Simulation summary

MACE-MPA-0 (machine-learned potential) predicts that Mn₃Co₂Ni₇ in P2/m (+0.8% isotropic strain within the (001) plane) has an energy relative to the unstrained cell of 1.664 meV/atom and a mean in-plane stress, positive in tension of 2.887 GPa. SevenNet-0 (machine-learned potential) predicts that SnSi₂CO₈ in P4̄m2 has a lowest optical phonon at the zone centre (negative if imaginary) of -168.4 cm⁻¹. DFT-PBE predicts that Mn₂Au in I4/mmm (remark: not the ground state) has a lattice constant a of 2.867 Å, a lattice constant c of 11.20 Å, a density of 11.07 g/cm³ and a mean distance to the nearest neighbour of 2.713 Å. Experimentally, Mn2Au (I4/mmm) has a = 3.328, c = 8.539 Å. DFT-PBEsol gives PbCaZrSnO₆ in F4̄3m a density of 6.746 g/cm³, a mean distance to the nearest neighbour of 2.205 Å and a lattice constant a of 8.167 Å. DFT-PBEsol predicts that InTaO₂ in R3̄m has a density of states within about 0.2 eV of the Fermi level of 0.436 states/eV per atom and a mean Fermi velocity of 6.124 10⁵ m/s. MACE-MPA-0 (machine-learned potential) gives Cd₆S₅Se in P3m1 (-0.8% isotropic strain within the (101̄0) plane) an energy relative to the unstrained cell of 0.721 meV/atom and a mean in-plane stress, positive in tension of -0.531 GPa. r2SCAN+D3(BJ) gives Al₂PAs in R3m ((0001) in-plane biaxial strain of +2.4%, no out-of-plane cell relaxation) a calculated smallest direct gap of 2.373 eV. PBE+D3(BJ) gives ZnO in P4₂/mnm a density of 5.354 g/cm³, a mean distance to the nearest neighbour of 1.953 Å, a lattice constant a of 5.552 Å, a lattice constant c of 3.275 Å and a shortest distance from Zn to another atom of 1.953 Å. As measured, ZnO (zincite, P63mc) has a density of 5.68 g/cm³ (specific gravity).